Computed values

Crystal; Space group; Case; Theory; Result; experimental value
YCaSi2Te6; R3, #146; -; r2SCAN+rVV10; "crystallographic density Dx 4.86 g/cm^3; energy relative to the most stable decomposition products 86 meV per atom; cohesive energy per atom 3.90 eV per atom; total DOS at the Fermi energy 0.70 per eV per atom"; -
Ca24PtSn3O32; Pm-3m; -; r2SCANh; mean atomic volume 14.2 Å^3/atom; -
Ga8Zn4Ni12C; Cmmm, #65; non-spin-polarized; r2SCAN; mean atomic volume 13.6 Å^3/atom; -
ZnLi2Se2; Pmn21, #31; -; HSE06; calculated E_gap 3.20 eV; -
AlAsO4 (aluminum arsenate); P21/c, #14; -; DD-RSH-CAM with spin-orbit coupling; calculated E_gap 8.03 eV; -
W9Se6S11; C2/m, #12; -; r2SCAN+rVV10; ΔHf -0.72 eV per atom; -
Ni3Ti3Sb4; I-43d, #220; -; r2SCAN; ΔHf -0.43 eV per atom; -
cubic rubidium antimonide; -; -; a fit to the RPA's screening (on r2SCAN's bands); inverse screening length 1.05 Å⁻¹; -
GaCo5Sb2; P63mc, #186; -; r2SCAN; calculated E_gap 0.00 eV; -
HfSiO4 (hafnium silicate); P21/c, #14; -; r2SCAN; "shear modulus G 75 GPa; Young modulus 199 GPa"; HfSiO4 (I41/amd): Young's modulus = 297 GPa (powder, nanoindentation)
GaCsTe2; I4/mcm, #140; -; HSE06; "calculated direct band gap 2.22 eV; calculated band gap with SOC 1.48 eV"; -
W5N6; P63/mcm, #193; -; r2SCAN+rVV10; ΔHf -0.58 eV per atom; -